Simulation summary

AM05 run on ZrVAg [P4/nmm], at 2.5 GPa finished: theoretical bandgap = 0.00 eV
HSE06 run on Ba₂ScAlO₅ [Imma] finished: theoretical bandgap = 4.73 eV
r2SCAN-L run on IrRhP₂S₂ [P2₁] finished: theoretical bandgap = 1.72 eV
HSE06 run on SrCa₃Ag₆Al₂ [R3m] finished: theoretical bandgap = 0.00 eV
HSE06 run on BeCd₂O₃ [Imm2] finished: theoretical bandgap = 1.95 eV
HSE12s run on La2CaTiO6 [R-3] finished: theoretical bandgap = 5.31 eV
DD-RSH-CAM+SOC run on ZrSe₂Br₂ [C2/m], -3.6% biaxial strain in the (001) plane finished: theoretical bandgap = 2.50 eV
GW (G0W0 from HSE06) run on Cd₂Zn₂SSe₃ [R3m] finished: theoretical bandgap = 1.95 eV
PBEsol run on Hf₄Co [I4/m], at 6 GPa finished: theoretical bandgap = 0.00 eV
vdW-DF3-opt1 run on Ca₂PdSn₃ [Cm] finished: theoretical bandgap = 0.00 eV
r2SCAN+rVV10 run on ilmenite-type ZnSnO3 [R-3], +3.6% uniaxial strain along [0001], other dimensions held finished: theoretical bandgap = 2.09 eV [observed: unstrained ZnSnO3 (R-3): optical gap 3.7 eV (at an unstated temperature, by optical absorption)]
HSEsol run on RaN2 [C2/c] finished: theoretical bandgap = 0.00 eV
PBEsol run on GeTe₃ [P4/mmm] finished: theoretical bandgap = 0.00 eV
rVV10 run on OsHBr₆ [C2/m] finished: theoretical bandgap = 0.24 eV
PBEsol run on MnIr₃ [P4/mmm], +1.5% biaxial strain in the (110) plane (remark: not the ground state) finished: theoretical bandgap = 0.00 eV
GW (G0W0 from r2SCAN) run on Pb4CdSTe4 [R-3m], -0.8% biaxial strain in the (0001) plane finished: theoretical bandgap = 0.84 eV
WC run on NiIn₂ [Fm3̄m] finished: theoretical bandgap = 0.00 eV
HSE06 run on ScZrN₂ [P4/mmm], -1.5% uniaxial strain along [110], other dimensions held finished: theoretical bandgap = 0.00 eV
HSEsol run on Al₃BP₄ [Amm2] finished: theoretical bandgap = 1.60 eV
HSE06 run on Ca2SnSe4 [Pbam] finished: theoretical bandgap = 0.92 eV
ωB97X run on Mg₂GeSe₄ [Fd3̄m] finished: theoretical bandgap = 4.30 eV [observed: Mg2GeSe4 (orthorhombic, Pnma): band gap 2.02 eV (single crystal)]
r2SCAN+D3(BJ) run on ordered Sc₂Se₁.₅Te₁.₅ [Cm] finished: theoretical bandgap = 0.57 eV
rVV10 run on ordered GeS₀.₅Te₁.₅ [Cm] finished: theoretical bandgap = 0.00 eV
HISS run on SnPb5S2Se4 [C2/m] finished: theoretical bandgap = 0.55 eV